Calculated properties

Calculations on beta-Si3N4 [P63/m] (+2% biaxial strain in the (0001) plane, other dimensions held) with DFT (r2SCAN) yield a calculated smallest direct gap of 4.910 eV. In experiments on unstrained Si3N4 (γ, spinel, Fd-3m), the band gap is 5.05 eV.

With DFT (PBEsol), we obtain for Mg$_{7}$ZnO$_{8}$ [#10] (+3% biaxial strain in the (010) plane) a calculated smallest direct gap of 3.126 eV.

With PBE0, we obtain for BaCaTi$_{2}$O$_{6}$ [#225] (-1.5% biaxial strain in the (111) plane) a calculated smallest direct gap of 3.985 eV.

Calculations on cadmium stannate (Cd$_{2}$SnO$_{4}$) [#227] with HSE06@PBE yield a calculated smallest direct gap of 1.534 eV.

With GW (G0W0 from PBE), we obtain for hexagonal Li3Sb [P63/mmc] a calculated smallest direct gap of 2.575 eV. Experiment gives Li3Sb (Fm-3m) a smallest direct gap of 3.1 eV (film, optical).

With HSE06@PBE, we obtain for MgZnO2 [P3m1] (+2% biaxial strain in the (0001) plane) a calculated smallest direct gap of 3.231 eV. In the lab, MgZnO2 (alloy, P63mc) shows a band gap of 4.5 eV (film).

Calculations on boron nitride (BN) [#187] with PBE0@PBE yield a calculated smallest direct gap of 6.553 eV. As measured, BN (hexagonal (layered), P63/mmc) has a smallest direct gap of 6.42 eV (film, 300 K, photocurrent excitation spectroscopy).

Calculations on ilmenite-type manganese metastannate (at 3 GPa) with DFT (PBEsol) (remark: doubtful: the gap is so narrow that the bands may be crossed or inverted) yield a calculated smallest direct gap of 0.095 eV.